Computed values

r²SCAN+D3(BJ) run on 2H-gallium(III) antimonide finished: modulus of rigidity (Hill average) = 34.02 GPa, modulus of elasticity (Hill average) = 85.04 GPa, c11 = 105.5 GPa, c12 = 39.77 GPa, c13 = 23.15 GPa; vs experiment: GaSb (F-43m): shear modulus 34 GPa (polycrystal, 298 K); GaSb (cubic, F-43m): Young's modulus 76 GPa (298 K)
PET-OMat-S (machine-learned potential) run on rhombohedral Bi2RuFeO6 (R3) (remark: not the ground state) finished: bulk modulus = 104 GPa
DFT (PBEsol) run on rhombohedral Ag3Cu3Al2 (R-3m), under biaxial strain of -1.2% in the (0001) plane finished: lattice parameter along the a axis = 4.252 Å, c-axis length = 21.39 Å, D_calc = 8.453 g/cc, ⟨dNN⟩ = 2.563 Å, distance from copper to the closest atom in its first coordination shell = 2.528 Å, longest Cu–X distance (X = first-shell neighbor) = 3.191 Å
DFT (r2SCAN) run on tetragonal NaScW2O8 (I-4) finished: volume = 11.7 A^3/atom
DFT (LDA) run on BaSrF4 (P4/nmm), +1% biaxial strain in the (001) plane finished: E(ε) − E(0) = 1.418 meV per atom, mean in-plane stress (negative in compression) = 1.337 GPa
hybrid DFT (HSE06) run on Mg3Ti2O7 (Cmc21) finished: calculated band-gap energy = 4.46 eV
GLLB-SC run on monoclinic ordered GeS0.125Se0.875 (Cm) finished: CBM effective mass = 0.26 m_0
DFT (PBEsol) run on tetragonal NbNiAl2 (I4/mmm) finished: ΔEf = -0.16 eV atom⁻¹
DFT (PBEsol) run on ordered ReS1.5Se0.5, isolated sheet (remark: doubtful) finished: work function Φ = 4.32 eV
DFT (r2SCAN) run on tetragonal ordered Ni3Ge0.5Si0.5 (P4/mmm) (remark: doubtful) finished: DOS within ~0.2 eV of EF = 0.494 states/eV per atom
DFT (LDA) run on rhombohedral Al2Ga3N3P2 (R3m) (remark: doubtful) finished: DOS within ~0.2 eV of EF = 0.076 states/eV per atom
PBE+D3(BJ) run on PbZnSSe (P3m1) (remark: doubtful: the gap is so narrow that the bands may be inverted) finished: hole effective mass (harmonic mean over directions) = 0.307 m_0
DFT (r2SCAN) run on tetragonal Cs2LuTa2O8 (P4/mmm) (remark: doubtful: it includes the strain energy of another functional's geometry) finished: ΔEf = -2.68 eV atom⁻¹
DFT (PBEsol) run on theta-TaN (P-6m2), +1.2% uniaxial strain along [0001] finished: lowest optical-branch frequency at the BZ center (negative for an imaginary mode) = 519.0 cm^-1
GW (G0W0@PBE) run on MoSeTe (P63mc) finished: calculated Eg^dir = 1.535 eV
MACE-MPA-0 (machine-learned potential) run on BaPbZr2O6 (Pmm2) finished: lowest optical-branch frequency at the BZ center (negative for an imaginary mode) = 40.97 cm^-1
DFT (r2SCAN) run on Cu2GaInSe4 (I-4), +2.4% biaxial strain in the (001) plane, other dimensions held (remark: doubtful: it includes the strain energy of another functional's geometry) finished: E(ε) − E(0) = 3.244 meV per atom
SevenNet-l3i5 (machine-learned potential) run on RhCu (P-6m2) finished: bulk modulus = 198 GPa
DFT (PBE) run on trigonal ordered In0.25Ga0.25Al0.5P (P3m1) finished: hole effective mass (harmonic mean over directions) = 0.338 m_0
PBE+U run on cubic titanium orthosilicate (F-43m), initially F-43m finished: modulus of rigidity (Hill average) = 24.21 GPa, modulus of elasticity (Hill average) = 67.53 GPa, c11 = 127.5 GPa, c12 = 96.35 GPa, c44 = 32.53 GPa
Tersoff (force field) run on gallium(III) nitride, under biaxial strain of +0.8% in the (10-10) plane finished: volume = 11.5 A^3/atom; vs experiment: unstrained GaN (P63mc): volume 11.52 Å³/atom (diffraction)
PET-OMat-S (machine-learned potential) run on trigonal Sn2Ge5C (P3m1) finished: modulus of rigidity (Hill average) = 25.52 GPa, modulus of elasticity (Hill average) = 66.16 GPa, c11 = 79.12 GPa, c12 = 44.36 GPa, c13 = 29.83 GPa, c33 = 124.6 GPa
GW (G0W0@LDA) run on hexagonal barium sulphide (P63/mmc), input structure: wurtzite (B4) finished: calculated band-gap energy = 3.99 eV; vs experiment: BaS (Fm-3m): band gap 3.78 eV
DFT (PBE) run on tetragonal ordered NiGa0.5Al0.5 (P4/mmm) finished: volume = 12.3 A^3/atom